When In2Ga3N5 (alloy, P63mc) is measured, the band gap is 2.05 eV (film, optical transmission). DFT-PBEsol gives In2Ga3N5 (R3m) a calculated E_gap of 0.17 eV.